DFT results

PBE0@PBE gives alpha-cristobalite SiO2 in P41212, no. 92 (+2.4% strain along the [100] axis, no transverse cell relaxation) a calculated min. direct gap of 8.111 eV. When unstrained SiO2 (P42/mnm) is measured, the optical gap is 8.75 eV (single crystal, 290 K, optical absorption threshold).

DFT (LDA) predicts that GeHf2N4 in Pm, no. 6 (remark: doubtful: it includes the strain energy of another functional's geometry) has an E_form of -1.2 eV per atom.

DFT (PBE) gives LaScF6 in P2/m, no. 10 an E_form of -3.9 eV per atom.

revPBE+D3(BJ) gives RbNaO in P4/nmm a m_e* of 0.38 m_0.

DFT (LDA) gives a freestanding sheet of Cr3Te4 a net spin moment of 1.4 μB/atom.

DFT (PBEsol) gives WTiO4 in Pnc2, no. 30 a calculated bandgap of 0.0 eV.

HSE06@PBE predicts that rhombohedral BiAlO3 in R3c, no. 161 (-3% (0001) biaxial strain, out-of-plane dimension fixed) has a calculated min. direct gap of 3.934 eV.

PBE+D3(BJ) gives chalcopyrite CuAlS2 an atomic volume of 18 A^3/atom. Experimentally, it has a volume of 18.57 Å³/atom (diffraction).

HSE06@PBE predicts that Al2SeS in R3m, no. 160 has a calculated bandgap of 2.1 eV.

DFT (PBEsol) predicts that SrCl2 in Pnnm, no. 58 (remark: without LO-TO splitting) has an ω_max(Γ) of 230 cm-1.

GW (G0W0@PBE) gives Al3PAsSb in Cm (+4.5% biaxial strain in the (001) plane) a calculated bandgap of 1.4 eV.

DFT (PBEsol) gives Ti3MoSi4 in Pmmm, no. 47 ((010) plane strained biaxially by -0.75%) a maximum first-shell bond length around silicon of 2.871 Å and an ε_⊥ (normal to the (010) plane) of 0.832 %.